{"compound": "Be2Nb", "space_group": "P6/mmm", "method": "hybrid DFT (HSE06)", "density of states within about 0.2 eV of the Fermi level [states/eV per atom]": 0.284, "mean Fermi velocity [10⁵ m/s]": 6.152, "shear modulus (Hill average) [GPa]": 145.7, "Young's modulus (Hill average) [GPa]": 339.8, "elastic constant C11 [GPa]": 332.5, "elastic constant C12 [GPa]": 30.78}
{"compound": "BaGaGeF", "space_group": "P4/nmm", "method": "hybrid DFT (HSE06)", "theoretical band gap [eV]": 0.00}
{"compound": "Al3B2P5", "space_group": "R3m", "method": "TASK", "hole mass (harmonic mean over directions) [m_e]": 0.354}
{"compound": "β-NaFeO2-type MgSiN2", "lab value": "MgSiN2 (Pna21): smallest direct gap = 6.35 eV (film, optical transmittance)", "method": "DFT-LDA", "theoretical smallest direct gap [eV]": 4.753}
{"compound": "TaMo4W", "space_group": "Amm2", "method": "DFT (r2SCAN)", "density [g/cm³]": 12.94, "mean distance to the nearest neighbour [Å]": 2.728, "lattice constant a [Å]": 3.174, "lattice constant b [Å]": 4.496, "lattice constant c [Å]": 13.46, "mean distance from Ta to its 8 nearest neighbours [Å]": 2.764}
{"compound": "Ru4GeSi3", "space_group": "R3", "method": "PET-OMat-S (machine-learned potential)", "elastic constant C44 [GPa]": 74.81, "Poisson's ratio (Hill average)": 0.307, "longitudinal speed of sound in a polycrystal [km/s]": 5.890, "transverse speed of sound in a polycrystal [km/s]": 3.110, "elastic Debye temperature [K]": 433.6}
{"compound": "ScRhZn4", "space_group": "F-43m", "system": "+2.4% [001] uniaxial strain", "method": "SevenNet-0 (machine-learned potential)", "energy relative to the unstrained cell [meV/atom]": 0.784, "uniaxial stress, positive in tension [GPa]": 0.707}
{"compound": "In3BAs3Sb", "space_group": "Pm", "method": "WC", "remark": "doubtful: it includes the strain energy of another functional's geometry", "energy of formation [eV per atom]": 0.13}
{"compound": "Hf3S3Se2Te", "space_group": "R3", "method": "r2SCAN+D3(BJ)", "mean electron mass [electron masses]": 0.56}
{"compound": "BaSr3S4", "space_group": "P4/mmm", "method": "SevenNet-l3i5 (machine-learned potential)", "remark": "without LO-TO splitting", "top optical phonon [cm⁻¹]": 232}
{"compound": "Cu2CdTiS2Se2", "space_group": "Fmm2", "method": "DFT (PBEsol)", "theoretical smallest direct gap [eV]": 0.684}
{"compound": "V4GaGeC2", "space_group": "P-6m2", "method": "DFT-LDA", "volume [Å³ per atom]": 11.3}
{"compound": "PbSWO6", "space_group": "P3", "method": "hybrid DFT (HSE06)", "lowest optical phonon at the zone centre (negative if imaginary) [cm⁻¹]": 37.07}
{"compound": "AgSeO3", "space_group": "P21/m", "method": "MACE-MPA-0 (machine-learned potential)", "lowest optical phonon at the zone centre (negative if imaginary) [cm⁻¹]": -171.8}
{"compound": "Lu2Si2O7", "space_group": "C2/m", "lab value": "volume = 12.51 Å³/atom (293 K, diffraction)", "method": "rev-vdW-DF2", "volume [Å³ per atom]": 12.7}
{"compound": "SiGe", "space_group": "P21", "system": "-1% [100] uniaxial strain", "method": "DD-r2SCANH", "theoretical smallest direct gap [eV]": 1.356}
{"compound": "ZnAlBO4", "space_group": "I-4", "system": "-1.6% biaxial strain parallel to (001)", "method": "DFT (r2SCAN)", "strain normal to the (001) plane [%]": 2.108}
{"compound": "Mn2InSbO6", "space_group": "R3", "method": "PET-OMat-S (machine-learned potential)", "remark": "not the ground state", "volume [Å³ per atom]": 12.4}
{"compound": "Mg3Cd3Se5Te", "space_group": "P3m1", "system": "-0.8% [0001] uniaxial strain", "method": "DFT (r2SCAN)", "volume [Å³ per atom]": 28.5}
{"compound": "Pd3Zn", "space_group": "P-6m2", "system": "fixed Cu3Zn cell", "method": "DFT (r2SCAN)", "mean distance to the nearest neighbour [Å]": 2.488, "mean distance from the Pd site to its 12 nearest neighbours [Å]": 2.584}
{"compound": "SrGeSn2O6", "space_group": "Imm2", "method": "HISS", "theoretical band gap [eV]": 3.07}
{"compound": "AlIn2GaO4F4", "space_group": "Cm", "method": "hybrid DFT (HSE06)", "theoretical band gap [eV]": 3.63}
{"compound": "TiPt2S2Se4", "space_group": "P3m1", "method": "HSE06+D3(BJ)", "density of states within about 0.2 eV of the Fermi level [states/eV per atom]": 0.112}
{"compound": "Ag3PS4", "space_group": "I-42m", "lab value": "Ag3PS4 (Pmn21): optical gap = 2.43 eV (at room temperature, by diffuse reflectance)", "method": "HISS", "theoretical smallest direct gap [eV]": 3.124}
{"compound": "CuGa2AsSeS", "space_group": "C2221", "method": "r2SCAN+D3(BJ)", "mean electron mass [electron masses]": 0.08}
{"compound": "CsKBr2", "space_group": "R-3m", "system": "3 GPa", "method": "HSE12", "lowest optical phonon at the zone centre (negative if imaginary) [cm⁻¹]": 76.89}
{"compound": "BiSb3STe5", "space_group": "R3m", "method": "optB88-vdW", "volume [Å³ per atom]": 32.4}
{"compound": "CaNbP", "space_group": "P4/nmm", "system": "fixed CaZrP cell", "method": "r2SCAN+rVV10", "density of states within about 0.2 eV of the Fermi level [states/eV per atom]": 0.839}
{"compound": "PtGe", "space_group": "P4/nmm", "method": "DFT (r2SCAN)", "density of states within about 0.2 eV of the Fermi level [states/eV per atom]": 0.152}
{"compound": "NbTi3Sb2P2", "space_group": "P3m1", "system": "+3% [0001] uniaxial strain", "method": "PET-OMat-S (machine-learned potential)", "energy relative to the unstrained cell [meV/atom]": 4.725, "uniaxial stress, positive in tension [GPa]": 3.083}
{"compound": "NaIO3", "space_group": "P63", "method": "HISS", "theoretical band gap [eV]": 6.12}
{"compound": "In2B5P3As4", "space_group": "R3m", "method": "r2SCAN+D4", "density of states within about 0.4 eV of the Fermi level [states/eV per atom]": 0.130}